rhombohedral AsSe3Tl3 (R3m, rhombohedral); revPBE, Reuss's bound, as under hydrostatic pressure (remark: it relaxed far from the starting structure); bulk elastic modulus: 2 GPa
wurtzite ZnS (P63mc); AM05; bulk elastic modulus: 75 GPa; vs experiment: bulk modulus = 76.4 GPa (single crystal)
B1 CsH; SCAN; bulk elastic modulus: 10 GPa; vs experiment: bulk modulus = 8 GPa (powder, high-pressure X-ray diffraction)
monoclinic NiSO4·H2O (C2/c, monoclinic); RPBE; bulk elastic modulus: 51 GPa; vs experiment: bulk modulus = 60 GPa (monoclinic kieserite type (alpha), high-pressure crystallography)
Cs2KMnF6 (Fm-3m); revTPSS; bulk elastic modulus: 31 GPa
AlB2-type CrB2 (P6/mmm); PBE+D3; bulk elastic modulus: 277 GPa; vs experiment: bulk modulus = 228 GPa
half-Heusler BiLaPd; MS2; bulk elastic modulus: 79 GPa
xenotime O4PTb; r²SCAN, Reuss's bound, as under hydrostatic pressure; bulk elastic modulus: 149 GPa